crystal; space group; method; volume per atom [Å^3/atom]; measured
LaIn14As; P4/mmm; r²SCAN+rVV10; 26.2; -
CaV4O9; P4/n, no. 85; r²SCAN+U; 12.3; volume 12.42 Å³/atom (diffraction)